Compound; Symmetry; Case; Functional; Remark; Result; experiment
tetragonal ordered ScMg0.5Zn0.5; #123; -; SCAN; doubtful; mean Fermi velocity 2.325 10⁵ m/s; -
trigonal BaSr2ZrAl2O9; #164; (0001) in-plane biaxial strain of +1%; HSE12+SOC; -; calculated band gap 0.00 eV; -
monoclinic MgZnHfTiN4; #10; +2.4% biaxial strain in (001), no Poisson relaxation; MACE-MPA-0+D3(BJ) (machine-learned potential); -; "energy relative to the unstrained cell 17.69 meV/atom; mean in-plane stress, positive in tension 10.70 GPa"; -
orthorhombic Ag2SiTe3; #44; -; PET-OMat-S (machine-learned potential); -; bulk modulus 39 GPa; -
TaNb7; P4/mmm; on the lattice of TaW7; LDA; -; density of states within about 0.2 eV of the Fermi level 1.359 states/eV per atom; -
cubic MoSnO4; #198; (001) in-plane biaxial strain of -1.5%; DD-RSH-CAM; -; calculated smallest direct gap 4.689 eV; -
cubic Cs2SiH6; #225; -; LDA; -; volume 15.2 Å³ per atom; -
triclinic SeTe2; #1; +1% biaxial strain in (001), no Poisson relaxation; LDA; -; lowest optical phonon at the zone centre (negative if imaginary) 52.01 cm⁻¹; -
monoclinic NaY2AgSe4; #10; under uniaxial strain of -2% in the [010] direction; r2SCAN; without LO-TO splitting; highest zone-center phonon frequency 223 cm⁻¹; -
tetragonal ZnAg3Zr4Bi4; #107; at the lattice parameters of Mg3ZnZr4Bi4; PBEsol; without LO-TO splitting; highest zone-center phonon frequency 205 cm⁻¹; -
tetragonal ordered Ta0.5Nb2.5Ru; #139; -; r2SCAN; -; formation energy -0.23 eV per atom; -
rhombohedral ZnHfN2; #166; -; PBEsol; -; calculated smallest direct gap 2.626 eV; -
tetragonal Rb2SeCl4IBr; #107; -; r2SCAN; -; "hole mass (harmonic mean over directions) 1.438 m_e; highest zone-centre vibration of the computed cell 264.2 cm⁻¹"; -
tetragonal NbCu; #123; -; r2SCAN; -; "density of states within about 0.2 eV of the Fermi level 0.795 states/eV per atom; mean Fermi velocity 5.610 10⁵ m/s; shear modulus (Hill average) 54.50 GPa; Young's modulus (Hill average) 148.0 GPa; elastic constant C11 242.1 GPa; elastic constant C12 142.6 GPa"; -
monoclinic NiW3B4; #8; [100], [010] shear strain component = +5.4%; r2SCAN; -; calculated band gap 0.00 eV; -
monoclinic Ba2ZnAsSb; #11; -; HLE17; -; hole mass (harmonic mean over directions) 0.264 m_e; -
tetragonal HfNbO4; #119; -; r2SCAN; doubtful; "Drude plasma energy (along c) 0.572 eV; resistivity times mean free path, ρλ (along c) 94.81 10⁻¹⁶ Ω m²"; -
rhombohedral ScInAl2N4; #166; at a pressure of 2.5 GPa; r2SCAN; doubtful: the k-mesh, or the interpolation on it, may be too coarse; "mean lattice thermal conductivity at 300 K 12.62 W/(m K); lattice thermal conductivity along the c axis at 300 K 8.344 W/(m K); mean lattice thermal conductivity at 300 K with a single isotope of each element 12.63 W/(m K)"; -
trigonal Cd2Hg3Zn3Te8; #156; -; PET-MAD-S 1.6 (machine-learned potential); -; formation energy -0.42 eV per atom; -
Ruddlesden–Popper Sr4Ti3O10; -; (001) in-plane biaxial strain of +1%; PET-OMAD-S (machine-learned potential); -; "energy relative to the unstrained cell 2.359 meV/atom; mean in-plane stress, positive in tension 3.014 GPa"; -
tetragonal PtRhIn2; #123; -; r2SCAN; -; "density of states within about 0.2 eV of the Fermi level 0.371 states/eV per atom; Drude plasma energy (mean over directions) 6.374 eV; Drude plasma energy (in the basal plane) 5.229 eV; Drude plasma energy (along c) 8.197 eV; resistivity times mean free path, ρλ (mean over directions) 12.08 10⁻¹⁶ Ω m²; resistivity times mean free path, ρλ (in the basal plane) 17.48 10⁻¹⁶ Ω m²"; -
rhombohedral LiMgSeCl; #160; -; HSE06; -; mean electron effective mass 0.30 electron masses; -
SO2; P1; at 2 GPa; HSE06+D3; -; volume 16.2 Å³ per atom; SO2 (Aea2) at ambient pressure: volume 18.45 Å³/atom (143 K, diffraction)
indium phosphide; -; under uniaxial strain of +2.4% in the [110] direction; GFN1-xTB (tight binding); -; volume 26.9 Å³ per atom; unstrained InP (F-43m): volume 25.41 Å³/atom (diffraction)